Formula	Symmetry	System	Functional	Remark	Result	experimental value
CdSnMg2Te4 (cadmium tin magnesium telluride)	I-4	-	PBE0	-	calculated minimum vertical band gap 2.670 eV; median optical transition energy 5.056 eV	-
L12 Fe3Ga	-	+1.5% strain applied along the [111] axis	HSE	-	DOS near EF (about ±0.2 eV) 0.399 states/eV per atom; spin polarization near the Fermi level -38.67 %; largest on-site spin moment 2.852 μ_B	unstrained Fe3Ga (Fm-3m): ordered moment = 1.5 μB (for Fe, 298 K, site A)
intermetallic FeSn4	P4/mcc	(001) plane strained biaxially by +1%	optB88-vdW	-	DOS near EF (about ±0.2 eV) 0.434 states/eV per atom	-
TeO2	Ima2	+3% [001]/[100] shear strain	GGA-PBEsol	-	calculated minimum vertical band gap 2.621 eV	unstrained TeO2 (alpha-TeO2 (paratellurite), P41212): smallest direct gap = 3.79 eV (powder, diffuse reflectance spectroscopy)
MnTiF6 (manganese titanium fluoride)	Fm-3m	-	r²SCAN	-	calculated Eg 1.7 eV	-
Pu2O2S	P-3m1	+0.8% strain applied along the [0001] axis	GGA-PBEsol	-	mean ε_trans -0.217 %	-
ordered Mg1.5Zn1.5P2	P-43m	-	r²SCAN	-	E_form -0.4 eV atom⁻¹	-
Ge6TiTe8	R-3	-	r²SCAN+rVV10	-	volume 31 Å^3/atom	-
TaCu2	I4/mmm	-	HSE	-	calculated Eg 0.0 eV	-
CuSbS	Pmn21	-	GGA-PBEsol	-	E_form -0.1 eV atom⁻¹	-
In2SiO5	Pnma	-	MACE-MPA-0 (machine-learned potential)	-	isotropic shear modulus μ (Hill approximation) 42.15 GPa; Young's modulus (Voigt–Reuss–Hill average) 112.7 GPa; Hill-averaged Poisson ratio 0.337; vL (polycrystal) 5.834 km/s; polycrystalline transverse sound velocity 2.895 km/s; Debye temperature ΘD from the average sound velocity 401.9 K	-
Ta2MoO8	Cmm2	+2.25% shear strain between [010] and [001]	HSE06@PBE	doubtful: the cells may differ in a second way, such as a distortion that only some of them made, so their differences needn't come from the stated change	calculated Eg 2.9 eV	-
Sc2SeO5	Aem2	-	r²SCAN+D3(BJ)	-	volume 12 Å^3/atom	-
Sr2MgBN3	P4/mmm	-	MACE-MPA-0 (machine-learned potential)	-	bulk modulus K 82 GPa	-
KHgTlCl6 (potassium mercury thallium chloride)	P312	-	HSE	-	calculated minimum vertical band gap 3.398 eV; isotropic shear modulus μ (Hill approximation) 3.31 GPa; Young's modulus (Voigt–Reuss–Hill average) 9.26 GPa; C11 30.50 GPa; C12 22.05 GPa; C13 9.79 GPa	-
Tl2RuCl2Br4	C2/m	-	r²SCAN	doubtful: the gap is so narrow that the bands may be crossed or inverted	calculated Eg 0.0 eV	-
Hf4ZrN4 (hafnium zirconium nitride)	I4/m	-	r²SCAN	-	a-axis length 7.202 Å; unit cell dimension c 4.504 Å; ρ 12.24 g/cm³; average nearest-neighbour interatomic distance 2.217 Å; d_min(Hf–first shell) 2.203 Å; longest center-to-vertex distance in the Hf coordination polyhedron 2.262 Å	-
intermetallic Zr4Li	C2/m	-	GGA-PBEsol	-	DOS near EF (about ±0.2 eV) 1.048 states/eV per atom	-
Mg3P2O8	Cmce	-	r²SCAN	-	electron band mass 0.44 m₀	-
layered perovskite Sr2RuO4	-	pressurized to 15 GPa	GGA-PBEsol	-	volume 12 Å^3/atom	Sr2RuO4 (I4/mmm) at ambient pressure: volume = 13.56 Å³/atom (diffraction)
In6PAs5	R3	-	SCAN+rVV10	doubtful: it includes the strain energy of another functional's geometry	E_form -0.3 eV atom⁻¹	-
intermetallic Cu3AuZn	C2/c	-	r²SCAN	-	a-axis length 4.555 Å; unit cell dimension b 13.31 Å; unit cell dimension c 4.579 Å; ρ 11.44 g/cm³; average nearest-neighbour interatomic distance 2.595 Å; β (conventional cell) 108.7 deg	-
MnSi2 (manganese silicide)	P4/mmm	-	PET-OMat-S (machine-learned potential)	-	C44 77.70 GPa; Hill-averaged Poisson ratio 0.293; vL (polycrystal) 7.732 km/s; polycrystalline transverse sound velocity 4.183 km/s; Debye temperature ΘD from the average sound velocity 586.4 K	-
Cu3PSe4	Pmn21	(001) biaxial strain, ε∥ = -3%, ε⊥ = 0	GGA-PBEsol	doubtful: the gap is so narrow that the bands may be inverted	harmonic average of the effective mass of holes over crystal directions 0.141 m₀	-